DFT results

Crystal; Symmetry; System; measured; Functional; Remark; Work function [eV]
MoV8; I4/mmm; (100)-oriented surface, 17.9 Å film; -; DFT-HSE06; -; 3.61
SnInCu2; Pmmn; (001)-oriented surface, 14.2 Å film; -; SOGGA; -; 3.90
CuMn4S8; F-43m; (001)-oriented surface, 4.6 Å film; -; DFT-r2SCAN; not the ground state; 5.66
InPdBa; C2/m; (010)-oriented surface, 9.5 Å film; -; DFT-PBEsol; -; 3.17
CaLa2Pd2; P4/mbm; (101) surface, 12.7 Å film; -; WC; -; 2.09
MoCuAl4; P4/mmm; (101) surface, 13.5 Å film; -; DFT-HSE06; doubtful: the cells may differ in a second way, such as a distortion that only some of them made, so their differences needn't come from the stated change; 4.13
AgPdLa2Ge2; P-6m2; (11-20)-oriented surface, 8.8 Å film; -; WC; -; 3.61
AlIn2La6; P-62m; (10-10)-oriented surface, 7.3 Å film; -; DFT-HSE06; -; 2.97
Sn2NiAuBa; P4/nmm; (100)-oriented surface, 7.0 Å film; -; DFT-PBEsol; -; 3.54
Ag2CuInSe4; I-42m; (100) surface, 10.7 Å film; -; r²SCAN+SOC; -; 5.64
SrPt2In3; Cmcm; (110) surface, 13.5 Å film; -; r²SCAN+SOC; -; 2.61
FeB-type hafnium monosilicide; -; (001)-oriented surface, 10.4 Å film; -; r²SCAN+rVV10; -; 4.14
Zn2PdZr2; P4/mbm; (101)-oriented surface, 10.0 Å film; -; DFT-HSE06; -; 3.59
LaCa; P4/nmm; (110)-oriented surface, 7.9 Å film; -; DFT-PBEsol; -; 2.91
Bi4Y5Se; I4/m; (110)-oriented surface, 20.6 Å film; -; DFT-r2SCAN; -; 3.67
Zr4PtGa; I422; (100) surface, 13.3 Å film; -; DFT-PBEsol; -; 3.40
PtNi3Si4; P21/m; (010) surface, 5.1 Å film; -; DFT-r2SCAN; -; 4.68
NiPt5; -; (010) thin film, about 12 Å thick, with Cu for the outermost Pt; -; DFT-HSE06; doubtful; 4.13
Ga2CuPd3; Ibam; (010)-oriented surface, 6.6 Å film; -; DFT-PBEsol; -; 4.83
BiSn3In; P2_1/m; (010)-oriented surface, 8.0 Å film; -; DFT-HSE06; doubtful: the cells may differ in a second way, such as a distortion that only some of them made, so their differences needn't come from the stated change; 4.12
SnPtSc; -; (10-10) thin film, about 8 Å thick; -; DFT-HSE06; -; 4.76
Ga2Ti2Hf; P4/mbm; (100)-oriented surface, 10.8 Å film; -; r²SCAN+SOC; -; 4.01
WRb2Br6; Fm-3m; (111)-oriented surface, 11.9 Å film; -; optB88-vdW; -; 4.41
perovskite IrSrO3; -; (100)-oriented surface, 11.2 Å film; IrSrO3 (orthorhombic perovskite, Pnma): work function 5.3 eV (film, XPS secondary electron cut-off); DFT (LDA); doubtful: the cells may differ in a second way, such as a distortion that only some of them made, so their differences needn't come from the stated change; 5.25
BiRuAs; P2_1/c; (010)-oriented surface, 9.7 Å film; -; r²SCAN+SOC; -; 4.44
PdLaMgSi2; I-4m2; (100)-oriented surface, 10.4 Å film; -; r²SCAN+D3(BJ)-ATM+SOC; -; 3.77
AlCuGe; F-43m; (110)-oriented surface, 8.1 Å film; -; DFT (LDA); -; 4.67
Mo2Nb6Ta; C2/m; (100)-oriented surface, 19.5 Å film; -; r²SCAN+SOC; -; 3.78
In5P4Sb; -; (010) film, about 11 Å thick ({110} on the underlying cubic axes), with N for the outermost P; -; DFT (LDA); -; 4.76
ZnPdRhMg; F-43m; (110)-oriented surface, 8.6 Å film; -; DFT-HSE06; -; 4.31
ordered Ta1.5Nb1.5Pt; R32; (10-10)-oriented surface, 4.2 Å film; -; DFT-r2SCAN; -; 3.93
BiZrHf; I4mm; (110)-oriented surface, 7.9 Å film; -; DFT-PBEsol; -; 3.80